Relaxed structures from a DFT study of Co on Bi's site in Bi2Se3 (R-3m)

They can include metastable forms and reference structures, such as a clean host or a free molecule. Learned potentials proposed many of the starting structures, and made any amorphous part.

A periodic cell (Bi19CoSe30, charge +3, atomic moments summing to 4.1 μB), relaxed in r2SCAN+rVV10:
50
Lattice="-10.3616 3.5894 0 -4.1447 -4.7858 -9.76 -6.217 -5.9823 9.76" pbc="T T T"
Bi -8.283 -2.445 -7.815
Bi -12.401 -2.299 -7.75
Se -6.193 -3.567 -6.266
Se -12.392 0.111 -6.267
Se -10.351 -3.577 -6.248
Se -14.493 -3.505 -6.231
Se -16.614 -4.785 -3.502
Se -12.428 -4.778 -3.49
Se -8.274 -4.797 -3.497
Se -6.2 -1.254 -3.464
Se -14.451 -1.226 -3.478
Se -10.305 -1.241 -3.43
Bi -10.352 -6.028 -1.966
Bi -14.516 -5.944 -1.953
Bi -12.47 -2.398 -1.957
Bi -8.276 -2.443 -1.951
Bi -18.669 -5.978 -1.923
Bi -6.217 -6.01 -1.935
Bi -4.138 -2.422 -1.878
Bi -10.396 1.196 -1.883
Se -14.507 -3.703 -0.124
Se -10.37 -10.743 0.003
Se -16.585 -7.166 0.024
Se -12.442 -7.167 -0.014
Se -8.285 -7.177 -0.011
Se -4.144 -0.013 -0.013
Se -10.226 -3.661 0.146
Se -6.003 -3.701 0.192
Se -12.621 -0.12 0.2
Se -8.453 -0.048 0.19
Co -14.507 -0.683 1.739
Bi -16.498 -4.816 1.82
Bi -12.566 -4.849 1.852
Bi -8.401 -4.695 1.904
Bi -2.033 -1.147 1.916
Bi -10.344 -8.33 1.96
Bi -6.211 -1.189 1.953
Bi -10.306 -1.043 1.959
Se -4.121 -2.469 3.321
Se -15.69 -2.285 3.263
Se -13.344 -2.321 3.273
Se -14.525 -6.033 3.453
Se -10.422 -5.924 3.466
Se -8.297 -2.351 3.494
Se -10.44 -3.697 6.212
Se -6.219 -3.621 6.247
Se -8.265 -7.206 6.284
Se -14.575 -3.68 6.368
Bi -12.382 -4.818 7.779
Bi -8.3 -4.8 7.791

A periodic cell (Bi19CoSe30, charge -1, atomic moments summing to 2.7 μB), relaxed in r2SCAN+rVV10 with forces of up to 0.21 eV/Å left:
50
Lattice="-10.3616 3.5894 0 -4.1447 -4.7858 -9.76 -6.217 -5.9823 9.76" pbc="T T T"
Bi -8.27 -2.393 -7.851
Bi -12.408 -2.371 -7.848
Se -14.504 -3.582 -6.296
Se -10.334 -3.597 -6.31
Se -6.221 -3.6 -6.305
Se -12.405 0.037 -6.317
Se -16.593 -4.803 -3.503
Se -12.433 -4.789 -3.506
Se -8.281 -4.812 -3.501
Se -14.511 -1.211 -3.508
Se -10.403 -1.182 -3.486
Se -6.205 -1.216 -3.505
Bi -10.358 -5.984 -1.958
Bi -18.673 -5.983 -1.937
Bi -6.204 -5.995 -1.941
Bi -14.503 -5.945 -1.919
Bi -12.433 -2.388 -1.93
Bi -8.244 -2.411 -1.907
Bi -4.147 -2.403 -1.944
Bi -10.38 1.167 -1.92
Se -14.494 -3.644 -0.064
Se -6.223 -3.562 -0.077
Se -16.581 -7.181 -0.034
Se -12.43 -7.181 -0.034
Se -8.288 -7.199 -0.035
Se -10.345 -3.592 -0.035
Se -8.286 -0.012 -0.018
Se -4.148 0.004 -0.035
Se -12.747 -0.19 0.208
Bi -10.341 -8.366 1.918
Bi -8.185 -4.763 1.88
Bi -16.486 -4.703 1.876
Bi -12.414 -4.74 1.905
Bi -6.179 -1.252 1.896
Bi -10.4 -1.201 1.915
Bi -2.087 -1.246 1.904
Co -14.238 -1.05 2.155
Se -5.838 -5.765 3.114
Se -10.306 -5.954 3.444
Se -4.119 -2.529 3.352
Se -12.545 -2.319 3.365
Se -14.475 -5.96 3.455
Se -8.28 -2.398 3.453
Se -10.384 -3.634 6.231
Se -6.222 -3.601 6.239
Se -8.262 -7.196 6.253
Se -14.597 -3.648 6.28
Bi -12.432 -4.789 7.807
Bi -8.307 -4.772 7.783
Se -16.57 -2.387 9.747

A periodic cell (Bi19CoSe30, charge -1, atomic moments summing to 2.7 μB), relaxed in r2SCAN+rVV10:
50
Lattice="-10.3616 3.5894 0 -4.1447 -4.7858 -9.76 -6.217 -5.9823 9.76" pbc="T T T"
Bi -12.43 -2.395 -7.824
Bi -8.283 -2.396 -7.816
Se -14.514 -3.585 -6.283
Se -10.343 -3.594 -6.283
Se -6.221 -3.595 -6.282
Se -12.408 0.025 -6.282
Se -16.576 -4.777 -3.454
Se -12.435 -4.79 -3.456
Se -14.494 -1.214 -3.451
Se -8.28 -4.798 -3.428
Se -10.286 -1.251 -3.398
Se -6.217 -1.223 -3.444
Bi -18.661 -5.989 -1.926
Bi -10.37 -5.991 -1.904
Bi -6.197 -5.983 -1.884
Bi -14.516 -5.946 -1.885
Bi -12.43 -2.407 -1.87
Bi -8.257 -2.403 -1.872
Bi -4.134 -2.404 -1.892
Bi -10.377 1.193 -1.844
Se -20.717 -7.174 0.005
Se -16.582 -7.183 0.004
Se -12.428 -7.185 0.004
Se -8.291 -7.182 0.013
Se -14.498 -3.604 -0.023
Se -10.359 -3.598 0.008
Se -12.429 0.005 -0.005
Se -8.293 -0.003 0.017
Se -4.141 0.001 0.013
Se -5.938 -3.74 0.211
Bi -16.543 -4.724 1.942
Bi -12.481 -4.714 1.918
Bi -10.44 -1.185 1.916
Bi -2.107 -1.243 1.921
Bi -10.366 -8.349 1.962
Bi -8.235 -4.784 1.966
Bi -6.2 -1.259 1.951
Co -14.695 -1.074 2.122
Se -12.747 -2.204 3.178
Se -6.074 -5.893 3.376
Se -4.142 -2.528 3.369
Se -14.5 -5.955 3.49
Se -10.362 -5.944 3.481
Se -8.304 -2.391 3.488
Se -8.276 -7.199 6.306
Se -14.496 -3.586 6.29
Se -10.389 -3.609 6.273
Se -6.226 -3.596 6.284
Bi -12.451 -4.76 7.828
Bi -8.316 -4.772 7.818

A periodic cell (Bi19CoSe30, charge -1, atomic moments summing to 1 μB), relaxed in r2SCAN+rVV10 with forces of up to 0.19 eV/Å left:
50
Lattice="-10.3616 3.5894 0 -4.1447 -4.7858 -9.76 -6.217 -5.9823 9.76" pbc="T T T"
Bi -12.418 -2.39 -7.836
Bi -8.274 -2.391 -7.828
Se -14.515 -3.601 -6.306
Se -10.336 -3.587 -6.294
Se -6.225 -3.584 -6.282
Se -12.393 0.042 -6.301
Se -16.583 -4.804 -3.491
Se -12.447 -4.803 -3.484
Se -8.276 -4.804 -3.48
Se -14.476 -1.219 -3.494
Se -6.213 -1.208 -3.469
Se -10.29 -1.228 -3.432
Bi -18.669 -5.978 -1.93
Bi -10.363 -5.991 -1.944
Bi -6.192 -5.988 -1.937
Bi -14.523 -5.945 -1.917
Bi -12.424 -2.412 -1.903
Bi -8.26 -2.404 -1.917
Bi -4.123 -2.404 -1.944
Bi -10.334 1.219 -1.906
Se -16.582 -7.182 -0.02
Se -12.419 -7.191 -0.032
Se -8.285 -7.195 -0.035
Se -10.332 -3.601 -0.03
Se -14.479 -3.506 0.006
Se -8.298 0.003 -0.023
Se -4.15 0.002 -0.036
Se -5.963 -3.72 0.122
Se -12.686 -0.15 0.158
Co -14.482 -1.161 1.634
Bi -8.168 -4.773 1.916
Bi -16.496 -4.7 1.9
Bi -12.434 -4.714 1.9
Bi -6.159 -1.284 1.943
Bi -2.129 -1.273 1.94
Bi -10.438 -1.212 1.901
Bi -10.355 -8.353 1.957
Se -5.789 -5.752 3.118
Se -12.786 -2.2 3.134
Se -4.136 -2.653 3.236
Se -14.475 -5.95 3.457
Se -10.307 -5.943 3.471
Se -8.292 -2.413 3.466
Se -8.247 -7.185 6.27
Se -14.566 -3.627 6.282
Se -10.402 -3.568 6.267
Se -6.217 -3.599 6.253
Bi -8.297 -4.757 7.809
Bi -12.441 -4.778 7.852
Se -6.214 -5.97 9.732

A periodic cell (Bi19CoSe30, charge -2, atomic moments summing to 1.9 μB), relaxed in r2SCAN+rVV10 with forces of up to 0.17 eV/Å left:
50
Lattice="-10.3616 3.5894 0 -4.1447 -4.7858 -9.76 -6.217 -5.9823 9.76" pbc="T T T"
Bi -12.449 -2.385 -7.87
Bi -8.296 -2.359 -7.866
Se -14.531 -3.586 -6.322
Se -10.351 -3.571 -6.326
Se -6.246 -3.574 -6.323
Se -12.428 0.036 -6.326
Se -16.593 -4.785 -3.493
Se -12.449 -4.789 -3.498
Se -8.298 -4.79 -3.477
Se -14.514 -1.201 -3.5
Se -6.232 -1.209 -3.48
Se -10.312 -1.217 -3.438
Bi -18.688 -5.985 -1.954
Bi -10.382 -5.973 -1.95
Bi -6.208 -5.964 -1.929
Bi -14.533 -5.927 -1.922
Bi -12.43 -2.383 -1.913
Bi -8.247 -2.397 -1.886
Bi -4.147 -2.393 -1.939
Bi -10.405 1.191 -1.874
Se -14.502 -3.58 -0.066
Se -10.371 -3.581 -0.052
Se -16.597 -7.181 -0.047
Se -12.436 -7.184 -0.046
Se -8.306 -7.175 -0.036
Se -12.526 -0.047 0.008
Se -8.292 0.012 -0.041
Se -4.155 0.013 -0.033
Se -6.019 -3.685 0.081
Bi -10.378 -8.336 1.918
Bi -8.197 -4.785 1.942
Bi -16.547 -4.665 1.923
Bi -12.461 -4.663 1.915
Bi -6.185 -1.26 1.934
Bi -10.468 -1.214 1.911
Bi -2.153 -1.247 1.918
Co -14.582 -1.052 1.906
Se -5.975 -5.82 3.248
Se -12.758 -2.183 3.165
Se -4.153 -2.558 3.308
Se -14.501 -5.927 3.448
Se -10.349 -5.943 3.451
Se -8.297 -2.399 3.462
Se -10.401 -3.592 6.239
Se -6.23 -3.586 6.239
Se -8.269 -7.185 6.262
Se -14.55 -3.597 6.268
Bi -12.476 -4.752 7.814
Bi -8.33 -4.751 7.779
Se -6.218 -5.963 9.726

A periodic cell (Bi19CoSe30, charge -2, atomic moments summing to 1.9 μB), relaxed in r2SCAN+rVV10 with forces of up to 0.21 eV/Å left:
50
Lattice="-10.3616 3.5894 0 -4.1447 -4.7858 -9.76 -6.217 -5.9823 9.76" pbc="T T T"
Bi -12.425 -2.401 -7.861
Bi -8.276 -2.373 -7.858
Se -14.51 -3.602 -6.317
Se -10.331 -3.587 -6.321
Se -6.228 -3.589 -6.317
Se -12.407 0.022 -6.319
Se -16.573 -4.801 -3.486
Se -12.435 -4.805 -3.488
Se -8.279 -4.805 -3.476
Se -14.495 -1.214 -3.496
Se -6.213 -1.218 -3.477
Se -10.296 -1.225 -3.435
Bi -18.669 -6 -1.943
Bi -10.359 -5.987 -1.945
Bi -6.187 -5.98 -1.924
Bi -14.516 -5.936 -1.91
Bi -12.411 -2.395 -1.907
Bi -8.224 -2.415 -1.883
Bi -4.126 -2.406 -1.94
Bi -10.384 1.174 -1.874
Se -16.579 -7.194 -0.039
Se -12.416 -7.197 -0.039
Se -8.288 -7.189 -0.031
Se -14.483 -3.554 -0.038
Se -10.352 -3.593 -0.048
Se -12.524 -0.069 0.023
Se -8.274 0.001 -0.04
Se -4.136 0.002 -0.03
Se -6.019 -3.689 0.07
Bi -10.358 -8.355 1.926
Bi -8.172 -4.799 1.943
Bi -16.525 -4.677 1.927
Bi -12.435 -4.682 1.924
Bi -6.161 -1.282 1.932
Bi -2.129 -1.269 1.92
Bi -10.442 -1.233 1.916
Co -14.528 -1.11 1.851
Se -5.937 -5.826 3.233
Se -12.717 -2.211 3.179
Se -4.13 -2.609 3.278
Se -10.326 -5.955 3.455
Se -14.481 -5.939 3.454
Se -8.274 -2.413 3.465
Se -6.207 -3.599 6.247
Se -8.249 -7.194 6.267
Se -14.536 -3.613 6.277
Se -10.377 -3.587 6.258
Bi -12.456 -4.766 7.824
Bi -8.304 -4.764 7.792
Se -16.56 -2.385 9.731

A periodic cell (Bi19CoSe30, charge -1, atomic moments summing to 2.8 μB), relaxed in r2SCAN+rVV10:
50
Lattice="-10.3616 3.5894 0 -4.1447 -4.7858 -9.76 -6.217 -5.9823 9.76" pbc="T T T"
Se -4.155 -4.778 -9.755
Bi -12.427 -2.397 -7.819
Bi -8.291 -2.396 -7.818
Se -14.517 -3.595 -6.288
Se -10.348 -3.597 -6.284
Se -6.239 -3.602 -6.281
Se -12.417 0.033 -6.282
Se -16.591 -4.795 -3.458
Se -12.455 -4.798 -3.456
Se -8.295 -4.8 -3.458
Se -14.509 -1.21 -3.478
Se -6.218 -1.202 -3.453
Se -10.316 -1.226 -3.425
Bi -18.68 -5.986 -1.906
Bi -14.53 -5.951 -1.891
Bi -10.373 -5.99 -1.908
Bi -6.213 -5.984 -1.912
Bi -12.434 -2.398 -1.895
Bi -8.262 -2.406 -1.89
Bi -4.138 -2.399 -1.924
Bi -10.384 1.186 -1.866
Se -16.594 -7.18 0.001
Se -12.436 -7.18 -0.002
Se -8.303 -7.186 0
Se -10.357 -3.587 -0.009
Se -8.295 -0.001 0.005
Se -4.152 0.001 0.002
Se -6.054 -3.676 0.098
Se -14.501 -3.459 0.052
Se -12.551 -0.073 0.068
Co -14.52 -1.193 1.725
Bi -8.209 -4.798 1.949
Bi -16.543 -4.7 1.943
Bi -12.452 -4.707 1.936
Bi -6.185 -1.285 1.944
Bi -2.124 -1.28 1.936
Bi -10.43 -1.219 1.93
Bi -10.374 -8.359 1.967
Se -12.693 -2.232 3.227
Se -5.965 -5.829 3.26
Se -4.146 -2.672 3.256
Se -14.498 -5.944 3.477
Se -10.348 -5.942 3.485
Se -8.297 -2.41 3.478
Se -8.271 -7.182 6.296
Se -14.555 -3.614 6.317
Se -10.399 -3.551 6.306
Se -6.232 -3.594 6.289
Bi -8.309 -4.767 7.842
Bi -12.465 -4.772 7.868

A periodic cell (Bi37CoSe57, charge -1, atomic moments summing to 2.7 μB), relaxed in r2SCAN+rVV10:
95
Lattice="-4.1447 9.5717 -9.76 -14.5063 3.5894 0 -4.1447 11.9646 9.76" pbc="T T T"
Se -4.145 9.569 -9.758
Bi -16.58 11.968 -7.843
Bi -12.429 11.992 -7.838
Bi -8.288 11.972 -7.846
Se -4.139 7.171 -6.301
Se -14.501 10.777 -6.297
Se -10.357 10.78 -6.299
Se -6.213 10.771 -6.305
Se -16.574 14.362 -6.298
Se -12.395 14.393 -6.322
Se -8.276 14.374 -6.304
Se -10.361 5.983 -3.465
Se -6.211 5.987 -3.469
Se -16.566 9.588 -3.463
Se -12.43 9.58 -3.472
Se -8.279 9.571 -3.471
Se -4.128 9.578 -3.457
Se -10.377 13.177 -3.476
Se -6.2 13.159 -3.461
Se -8.305 16.744 -3.462
Se -14.527 13.173 -3.435
Se -16.584 16.738 -3.432
Se -12.501 16.717 -3.45
Bi -12.429 4.79 -1.917
Bi -8.272 4.79 -1.928
Bi -4.126 4.833 -1.895
Bi -14.49 8.38 -1.921
Bi -10.347 8.388 -1.93
Bi -6.192 8.383 -1.913
Bi -8.247 11.948 -1.897
Bi -16.577 11.957 -1.887
Bi -12.407 11.979 -1.924
Bi -18.661 15.547 -1.887
Bi -14.523 15.549 -1.886
Bi -10.365 15.524 -1.91
Bi -6.221 15.56 -1.922
Bi -12.443 19.14 -1.904
Bi -8.299 19.143 -1.917
Bi -16.572 19.154 -1.912
Se -10.358 3.586 -0.006
Se -6.208 3.594 -0.01
Se -2.068 3.581 -0.014
Se -12.43 7.178 -0.01
Se -8.28 7.177 -0.017
Se -4.143 7.151 -0.039
Se -14.493 10.76 0
Se -10.348 10.767 -0.011
Se -6.235 10.779 -0.045
Se -12.423 14.348 0.015
Se -8.3 14.358 -0.009
Se -10.368 17.942 0.012
Se -18.652 17.953 0.001
Se -14.512 17.961 0.014
Se -20.726 21.534 0.001
Se -16.579 21.541 0.006
Se -12.436 21.53 0
Se -16.856 14.189 0.22
Bi -14.506 5.992 1.913
Bi -10.342 5.987 1.929
Bi -6.14 6.062 1.892
Bi -16.592 9.623 1.906
Bi -12.411 9.558 1.928
Bi -8.188 9.587 1.894
Bi -14.563 13.135 1.937
Bi -10.368 13.136 1.926
Bi -6.186 13.102 1.91
Bi -16.619 16.699 1.938
Bi -12.452 16.738 1.922
Bi -8.289 16.729 1.92
Bi -18.657 20.337 1.929
Bi -14.531 20.333 1.925
Bi -10.363 20.327 1.916
Co -3.918 9.692 2.141
Se -5.892 8.555 3.178
Se -10.309 8.38 3.442
Se -16.699 12.027 3.362
Se -18.65 15.402 3.355
Se -14.509 8.39 3.45
Se -12.435 11.949 3.468
Se -8.264 11.947 3.46
Se -14.521 15.534 3.471
Se -10.366 15.539 3.462
Se -6.213 15.523 3.453
Se -16.592 19.13 3.468
Se -12.438 19.14 3.461
Se -6.229 10.749 6.294
Se -14.509 10.771 6.301
Se -10.358 10.762 6.299
Se -8.288 14.335 6.285
Se -16.587 14.353 6.303
Se -12.434 14.355 6.29
Se -18.649 17.947 6.293
Bi -14.498 13.168 7.846
Bi -10.339 13.177 7.831
Bi -6.226 13.167 7.826

A periodic cell (Bi37CoSe57, charge +1, atomic moments summing to 0.9 μB), relaxed in r2SCAN+rVV10:
95
Lattice="-4.1447 9.5717 -9.76 -14.5063 3.5894 0 -4.1447 11.9646 9.76" pbc="T T T"
Bi -16.589 11.959 -7.835
Bi -12.44 11.971 -7.829
Bi -8.296 11.956 -7.835
Se -4.144 7.166 -6.295
Se -14.51 10.763 -6.296
Se -10.363 10.759 -6.293
Se -6.218 10.759 -6.294
Se -16.579 14.357 -6.293
Se -12.405 14.383 -6.3
Se -8.282 14.372 -6.31
Se -10.365 5.982 -3.469
Se -6.209 5.977 -3.465
Se -16.578 9.562 -3.474
Se -12.424 9.567 -3.462
Se -8.279 9.576 -3.465
Se -4.135 9.586 -3.472
Se -14.493 13.162 -3.462
Se -6.208 13.153 -3.465
Se -16.583 16.742 -3.47
Se -12.451 16.739 -3.48
Se -8.31 16.755 -3.469
Se -10.311 13.141 -3.438
Bi -12.424 4.784 -1.92
Bi -8.291 4.79 -1.917
Bi -4.138 4.787 -1.926
Bi -14.492 8.356 -1.929
Bi -10.353 8.367 -1.915
Bi -6.208 8.369 -1.935
Bi -16.567 11.948 -1.946
Bi -12.425 11.938 -1.893
Bi -8.294 11.968 -1.939
Bi -18.651 15.565 -1.932
Bi -14.49 15.563 -1.942
Bi -10.343 15.565 -1.877
Bi -6.218 15.577 -1.919
Bi -16.589 19.163 -1.92
Bi -12.438 19.164 -1.901
Bi -8.292 19.159 -1.929
Se -0.013 0.012 0.004
Se -10.358 3.591 0.004
Se -6.214 3.609 0.007
Se -2.072 3.604 0.002
Se -12.432 7.178 -0.005
Se -8.275 7.184 -0.006
Se -14.493 10.752 -0.027
Se -10.34 10.765 -0.001
Se -12.446 14.349 0.004
Se -8.299 14.341 0.004
Se -14.529 17.941 -0.003
Se -10.368 17.932 0.007
Se -18.667 17.951 -0.021
Se -20.745 21.532 -0.003
Se -16.581 21.542 -0.004
Se -12.453 21.524 0.011
Se -16.83 14.205 0.141
Se -4.143 7.487 0.159
Se -5.948 10.595 0.171
Co -4.141 9.576 1.553
Bi -14.52 5.997 1.934
Bi -10.359 5.976 1.934
Bi -6.185 6.024 1.893
Bi -16.631 9.622 1.887
Bi -12.442 9.561 1.937
Bi -8.249 9.574 1.897
Bi -10.394 13.149 1.937
Bi -6.196 13.086 1.901
Bi -14.577 13.164 1.888
Bi -16.627 16.688 1.893
Bi -12.451 16.744 1.925
Bi -8.289 16.722 1.935
Bi -18.67 20.319 1.933
Bi -14.541 20.314 1.941
Bi -10.37 20.329 1.928
Se -5.814 8.617 3.092
Se -16.988 12.207 3.079
Se -18.657 15.075 3.093
Se -8.28 11.956 3.45
Se -14.543 15.534 3.439
Se -14.529 8.417 3.458
Se -10.326 8.376 3.467
Se -12.497 11.959 3.464
Se -10.379 15.546 3.473
Se -6.2 15.501 3.465
Se -16.619 19.091 3.469
Se -12.444 19.135 3.47
Se -14.53 10.791 6.291
Se -10.368 10.789 6.307
Se -6.238 10.787 6.298
Se -16.594 14.361 6.289
Se -12.444 14.364 6.3
Se -8.299 14.425 6.329
Se -18.658 17.914 6.29
Bi -14.517 13.177 7.841
Bi -10.386 13.178 7.871
Bi -6.203 13.17 7.868

A periodic cell (Bi37CoSe57, charge +3, atomic moments summing to 0.9 μB), relaxed in r2SCAN+rVV10:
95
Lattice="-4.1447 9.5717 -9.76 -14.5063 3.5894 0 -4.1447 11.9646 9.76" pbc="T T T"
Bi -12.464 11.947 -7.833
Bi -8.311 11.869 -7.84
Bi -16.582 11.953 -7.833
Se -8.301 14.284 -6.354
Se -4.135 7.182 -6.284
Se -10.383 10.74 -6.291
Se -6.218 10.74 -6.288
Se -14.509 10.757 -6.287
Se -16.569 14.35 -6.295
Se -12.392 14.37 -6.327
Se -10.377 5.982 -3.476
Se -6.222 5.978 -3.485
Se -16.584 9.553 -3.485
Se -12.434 9.559 -3.468
Se -8.314 9.584 -3.482
Se -4.128 9.579 -3.495
Se -14.446 13.148 -3.48
Se -16.603 16.729 -3.475
Se -12.472 16.706 -3.459
Se -10.303 13.121 -3.41
Se -6.18 13.137 -3.448
Se -8.354 16.714 -3.421
Bi -4.15 4.804 -1.961
Bi -6.219 8.364 -1.969
Bi -16.598 11.927 -1.959
Bi -12.495 11.911 -1.951
Bi -8.271 11.958 -1.958
Bi -14.519 15.583 -1.969
Bi -12.444 4.79 -1.91
Bi -8.305 4.784 -1.93
Bi -10.347 8.336 -1.932
Bi -14.502 8.356 -1.919
Bi -18.646 15.523 -1.913
Bi -10.315 15.559 -1.857
Bi -6.191 15.563 -1.877
Bi -16.579 19.173 -1.926
Bi -12.437 19.156 -1.906
Bi -8.288 19.174 -1.9
Se -0.019 0.009 0.001
Se -10.361 3.595 -0.001
Se -6.215 3.613 0.008
Se -2.088 3.612 0.012
Se -12.443 7.185 0.01
Se -8.272 7.198 -0.007
Se -14.502 10.756 -0.004
Se -8.332 14.347 0.013
Se -14.509 17.947 -0.032
Se -10.381 17.917 0.017
Se -18.66 17.952 -0.035
Se -20.745 21.521 0
Se -16.584 21.533 -0.02
Se -12.454 21.5 -0.014
Se -4.148 7.471 0.053
Se -10.26 10.726 0.125
Se -12.551 14.282 0.139
Se -5.972 10.589 0.177
Se -16.817 14.175 0.179
Co -4.15 9.702 1.426
Bi -6.184 5.884 1.811
Bi -2.199 5.911 1.808
Bi -14.519 5.973 1.941
Bi -10.374 5.966 1.913
Bi -12.546 9.553 1.942
Bi -8.467 9.623 1.862
Bi -6.218 13.127 1.864
Bi -14.38 13.243 1.91
Bi -16.585 16.727 1.861
Bi -8.27 16.745 1.948
Bi -18.669 20.321 1.934
Bi -14.553 20.318 1.926
Bi -10.359 20.327 1.931
Bi -10.33 13.205 2.033
Bi -12.426 16.822 1.975
Se -18.657 15.166 3.006
Se -5.359 8.539 3.176
Se -17.539 12.098 3.205
Se -14.601 8.4 3.461
Se -10.404 8.384 3.453
Se -12.446 11.972 3.5
Se -8.265 11.96 3.475
Se -6.192 15.504 3.467
Se -14.52 15.572 3.464
Se -10.365 15.601 3.518
Se -16.614 19.093 3.464
Se -12.448 19.177 3.494
Se -14.552 10.783 6.298
Se -10.364 10.786 6.284
Se -6.218 10.777 6.285
Se -16.615 14.362 6.297
Se -12.457 14.356 6.295
Se -8.305 14.409 6.31
Se -18.663 17.927 6.291
Bi -10.379 13.146 7.828
Bi -6.219 13.147 7.821
Bi -14.523 13.177 7.842

A periodic cell (Bi37CoSe57), relaxed in r2SCAN+rVV10:
95
Lattice="-4.1447 9.5717 -9.76 -14.5063 3.5894 0 -4.1447 11.9646 9.76" pbc="T T T"
Bi -16.576 11.963 -7.822
Bi -12.428 11.989 -7.816
Bi -8.294 11.972 -7.823
Se -4.141 7.168 -6.274
Se -14.505 10.77 -6.273
Se -10.364 10.765 -6.272
Se -6.218 10.773 -6.274
Se -16.574 14.365 -6.273
Se -12.403 14.402 -6.267
Se -8.282 14.385 -6.29
Se -10.36 5.976 -3.492
Se -6.205 5.977 -3.483
Se -16.584 9.563 -3.487
Se -12.431 9.567 -3.493
Se -8.283 9.577 -3.483
Se -4.136 9.569 -3.505
Se -10.3 13.132 -3.459
Se -14.485 13.167 -3.483
Se -6.22 13.155 -3.484
Se -16.561 16.748 -3.489
Se -12.449 16.731 -3.458
Se -8.311 16.756 -3.489
Bi -12.428 4.778 -1.932
Bi -8.291 4.785 -1.928
Bi -4.141 4.785 -1.938
Bi -14.496 8.357 -1.942
Bi -10.362 8.369 -1.928
Bi -6.204 8.378 -1.936
Bi -12.424 11.942 -1.906
Bi -16.571 11.964 -1.942
Bi -8.283 11.96 -1.937
Bi -10.339 15.55 -1.882
Bi -18.645 15.55 -1.941
Bi -14.491 15.558 -1.95
Bi -6.23 15.564 -1.931
Bi -8.293 19.147 -1.936
Bi -16.583 19.157 -1.94
Bi -12.441 19.163 -1.908
Se -0.009 0.011 0.006
Se -10.356 3.588 0.002
Se -6.211 3.603 0
Se -2.073 3.595 -0.004
Se -12.433 7.176 -0.007
Se -8.284 7.181 -0.019
Se -14.488 10.751 -0.029
Se -10.345 10.764 -0.004
Se -12.443 14.348 0
Se -8.294 14.34 0.006
Se -14.523 17.94 -0.009
Se -10.361 17.933 0.012
Se -18.654 17.951 -0.026
Se -20.735 21.532 0.001
Se -16.577 21.544 0
Se -12.446 21.528 0.014
Se -16.825 14.207 0.147
Se -4.134 7.478 0.152
Se -5.949 10.616 0.155
Co -4.142 9.568 1.575
Bi -14.51 6.011 1.943
Bi -10.345 5.995 1.949
Bi -6.167 6.053 1.9
Bi -16.621 9.638 1.9
Bi -8.206 9.577 1.905
Bi -10.386 13.14 1.95
Bi -6.183 13.074 1.902
Bi -14.59 13.158 1.901
Bi -16.62 16.668 1.895
Bi -12.449 16.736 1.936
Bi -8.274 16.718 1.945
Bi -18.658 20.316 1.945
Bi -14.536 20.313 1.947
Bi -10.364 20.335 1.94
Bi -12.422 9.568 1.957
Se -5.815 8.605 3.103
Se -16.981 12.192 3.101
Se -18.652 15.082 3.1
Se -14.521 8.419 3.49
Se -10.312 8.377 3.493
Se -12.481 11.956 3.491
Se -8.274 11.954 3.477
Se -14.536 15.531 3.47
Se -10.372 15.545 3.491
Se -6.19 15.505 3.488
Se -16.614 19.093 3.488
Se -12.442 19.134 3.49
Se -14.535 10.779 6.26
Se -10.354 10.785 6.276
Se -6.227 10.768 6.274
Se -16.588 14.351 6.263
Se -12.44 14.352 6.277
Se -8.29 14.412 6.303
Se -18.654 17.905 6.263
Bi -14.521 13.166 7.829
Bi -10.382 13.171 7.858
Bi -6.206 13.155 7.854
